DFT results

crystal & symmetry & case & measured & functional & result \\
\hline
Li$_2$O$_2$ (lithium peroxide) & P4$_2$/mnm & - & Li2O2 (P63/mmc): optical gap 3.0 eV (powder, 295 K, UV/Vis diffuse reflectance) & HSE06 & calculated VBM–CBM gap 5.41 eV \\
UIrIn & P-62m & - & - & r2SCAN & E$_{form}$ -0.57 eV/atom \\
LiO$_6$Ti$_2$V$_2$ & C2/m & element: Li & - & r2SCAN & average Li intercalation voltage 1.01 V \\
FeGdGe$_2$La & C2/m & - & - & PBE & V/N 22.2 Å³/atom \\
EuPS$_3$ & P2$_1$/c & - & - & r2SCAN & net spin moment 1.40 μB per atom \\
CsF$_6$Pb$_2$Rb & Pmc2$_1$ & - & - & r2SCAN+rVV10 & calculated VBM–CBM gap 3.89 eV \\
Al$_3$Mn$_2$Y & Cmmm & - & - & r2SCAN & E$_{form}$ -0.36 eV/atom \\
KCuMnSe2 & I-4m2 & - & - & r2SCAN & E$_{form}$ -0.95 eV/atom \\
BiNaO$_2$ & C2/c & - & volume 15.60 Å³/atom (diffraction) & r2SCAN+rVV10 & V/N 15.1 Å³/atom \\
Ca$_3$V$_2$O$_8$ (calcium orthovanadate) & R$\bar{3}$m & - & Ca3V2O8 (II, trigonal, R3c): density 3.177 g/cm³ (X-ray) & r2SCAN & density ρ 3.22 g/cm³; energy relative to competing phases 37 meV per atom; crystal binding energy relative to isolated atoms 5.99 eV/atom \\
K2NiF4-type strontium orthotitanate & - & - & - & G0W0 with the Bethe-Salpeter equation (from r2SCAN) & lowest direct exciton energy (G0W0+BSE) 3.84 eV; binding energy of the lowest-lying singlet exciton with one-shot GW energies 0.46 eV \\
Cl$_3$Cs$_3$Mo$_5$S$_{10}$ & P2$_1$ & - & - & r2SCAN+rVV10 & net spin moment 0.00 μB per atom \\